Computed values

Cu3Au-type HfIr₃, ε_biax = -1.2% in the (001) plane
functional: PET-OMAD-S (machine-learned potential)
strain energy E_s: 5.859 meV per atom
mean biaxial stress (tension positive): -5.251 GPa

Pd (palladium), pressurized to 6 GPa
functional: r2SCAN
V/N: 14.5 Å³ per atom
observed: Pd (Fm-3m) at ambient pressure: volume 14.75 Å³/atom (diffraction)

fluorite-type lead fluoride, pressurized to 5 GPa
functional: PBEsol
incompressibility: 100 GPa
observed: PbF2 (cubic, Fm-3m) at ambient pressure: bulk modulus 63 GPa (296 K, adiabatic)

B₂NP (P4̄m2, #115)
functional: LDA
v_t (polycrystal): 8.269 km s⁻¹
Debye temperature from elastic constants: 1324 K

CHfZr₂ (P6₃/mmc, #194)
functional: PBEsol
density of states N(E) averaged over approximately E_F ± 0.2 eV: 0.527 states/eV per atom
Hill shear modulus: 77.20 GPa
E_VRH: 193.3 GPa
elastic modulus C11: 270.2 GPa
elastic modulus C12: 79.37 GPa
elastic modulus C13: 66.96 GPa

K3LiI4 (Pm-3m)
functional: PBE+D3(BJ)
CBM effective mass: 0.38 m_e

CaBGeH (P3m1)
functional: PBEsol
Hill shear modulus: 68.02 GPa
E_VRH: 159.1 GPa
elastic modulus C11: 217.1 GPa
elastic modulus C12: 36.61 GPa
elastic modulus C13: 34.20 GPa

B2AsSb (P-4m2), at 4 GPa
functional: PBEsol
cell length a: 3.498 angstrom
lattice constant c: 4.971 angstrom
crystallographic density D_x: 5.960 g cm⁻³
mean nearest-neighbor separation: 2.118 angstrom
minimum first-shell distance around Sb: 2.206 angstrom
longest Sb bond length in the first coordination shell: 2.206 angstrom

antifluorite magnesium silicide, +0.8% [111] uniaxial strain
functional: B3LYP
calculated electronic band gap: 1.18 eV
observed: unstrained Mg2Si (Fm-3m): band gap 0.77 eV (extrapolated to 0 K)

As₂CaMg₂ (P3̄m1, #164), pressurized to 1 GPa
functional: PBEsol
volume strain ε_V: -1.800 %

CdSi₂ (P3̄m1, #164)
functional: r2SCAN
formation enthalpy: 0.30 eV atom⁻¹

Cu₂InSb (P6̄m2, #187)
functional: PBEsol
formation enthalpy: -0.03 eV atom⁻¹

half-Heusler PtSbSc (F4̄3m, #216)
functional: LDA
calculated electronic band gap: 0.69 eV

SrPb3F8 (Pm-3m)
functional: PBEsol
v_t (polycrystal): 1.922 km s⁻¹
Debye temperature from elastic constants: 251.2 K

minrecordite C₂CaO₆Zn
functional: PBE
V/N: 11.1 Å³ per atom

CdTe (cadmium telluride), ε_biax = +2.4% in the (001) plane
functional: PBEsol
crystallographic density D_x: 5.747 g cm⁻³
mean nearest-neighbor separation: 2.826 angstrom
minimum first-shell distance around Te: 2.826 angstrom
longest Te bond length in the first coordination shell: 2.826 angstrom
out-of-plane strain normal to (001): -3.325 %
observed: unstrained CdTe (F-43m): density 5.86 g/cm³ (300 K)